At the GAM level, aluminum incorporated on the zinc sublattice (Al_{Zn}) (site 1 of 4) in Se1 Te5 Zn6 (Pmm2, No. 25) (1 in 12) shows a computed widest gap near the Fermi level of 1.032 eV and a computed gap between filled and empty levels of 0.000 eV.

According to GGA-PBEsol, chlorine incorporated on the oxygen sublattice (Cl_{O}) (site 4 of 4) in In1 Li1 O8 W2 (C2/c, No. 15) (1 in 32) (remark: doubtful: the moment doesn't fit the electron count, so bands are partly filled on this k-mesh) has a computed widest gap near the Fermi level of 3.014 eV and a computed gap between filled and empty levels of 0.000 eV.

When undoped ScAgO2 (R-3m) is measured, the optical gap is 3.8 eV (powder, diffuse reflectance). At the vdW-DF-C09 level, S substituting for O in delafossite ScAgO2 (R-3m) (1 in 26) shows a computed widest gap near the Fermi level of 2.113 eV and a computed gap between filled and empty levels of 2.113 eV.

At the GGA-PBEsol level, phosphorus incorporated on the selenium sublattice (P_{Se}) in a sheet of Hf1 Pt1 S3 Se1 (16.7% P) shows a computed widest gap near the Fermi level of 0.485 eV and a computed gap between filled and empty levels of 0.485 eV.

In experiments on ZnO (phase not stated), the band gap is 3.2 eV (near room temperature). According to HSE06, ZnO (P3m1) has a computed widest gap near the Fermi level of 2.487 eV and a computed gap between filled and empty levels of 2.487 eV.

According to r2SCAN+D3(BJ), zinc incorporated on the aluminum sublattice (Zn_{Al}) in Al1 Cl1 S1 (P2_1/m, No. 11) (1 in 8) has a computed widest gap near the Fermi level of 3.795 eV and a computed gap between filled and empty levels of 0.262 eV.

Experiment gives CdS (hexagonal (wurtzite), P63mc) a band gap of 2.44 eV (powder, UV-Vis diffuse reflectance). At the r2SCANh level, rock-salt CdS (Fm-3m, No. 225) (remark: doubtful) shows a computed widest gap near the Fermi level of 1.332 eV and a computed gap between filled and empty levels of 1.332 eV.

At the DD-r2SCANH level, a neutral sulfur-on-silver antisite defect (S_{Ag}) in Ag1 S2 Y1 (P3m1, No. 156) (36-atom cell) (remark: doubtful: a label or description may not fit the structure that was computed) shows a computed widest gap near the Fermi level of 2.557 eV, a computed gap between filled and empty levels of 0.705 eV, a net spin moment of the cell of 1 μB and a largest spin moment on one atom of 0.216 μB.

At the MS1 level, scheelite ZrGeO4 shows a computed widest gap near the Fermi level of 4.498 eV and a computed gap between filled and empty levels of 4.498 eV.

Measurements on undoped LaGaO3 (Pnma) find a band gap of 4.4 eV. At the DD-PBE0 level, tungsten incorporated on the gallium sublattice (W_{Ga}) in rhombohedral perovskite LaGaO3 (1 in 8) shows a computed widest gap near the Fermi level of 3.070 eV, a computed gap between filled and empty levels of 2.627 eV, a net spin moment of the cell of 3 μB and a largest spin moment on one atom of 1.530 μB.

According to r²SCAN, copper incorporated on the tantalum sublattice (Cu_{Ta}) in Ba2 La1 O6 Ta1 (R-3, No. 148) (1 in 4) has a computed widest gap near the Fermi level of 3.010 eV and a computed gap between filled and empty levels of 0.353 eV.

At the r²SCAN level, a neutral interstitial hydrogen atom (H_{i}) in As2 Ga3 In1 P2 (P-4m2, No. 115) (32-atom cell) shows a computed widest gap near the Fermi level of 0.885 eV and a computed gap between filled and empty levels of 0.000 eV.

According to optB88-vdW, molybdenum incorporated on the phosphorus sublattice (Mo_{P}) in F2 N1 P1 (Cmc2_1, No. 36) (1 in 8) has a computed widest gap near the Fermi level of 2.393 eV and a computed gap between filled and empty levels of 0.525 eV.

According to HSE06, aluminum incorporated on the zinc sublattice (Al_{Zn}) (site 1 of 3) in Mg2 O7 Zn5 (C2/m, No. 12) (1 in 15) has a computed widest gap near the Fermi level of 3.108 eV and a computed gap between filled and empty levels of 0.000 eV.

According to RS-DDH, Ge3 O8 Sn5 (Pmm2, No. 25) has a computed widest gap near the Fermi level of 0.731 eV and a computed gap between filled and empty levels of 0.731 eV.

At the HSE06 level, tin incorporated on the vanadium sublattice (Sn_{V}) (site 2 of 2) in Hf1 Mo1 O10 V2 (Pmn2_1, No. 31) (1 in 4) (remark: doubtful) shows a computed widest gap near the Fermi level of 1.979 eV.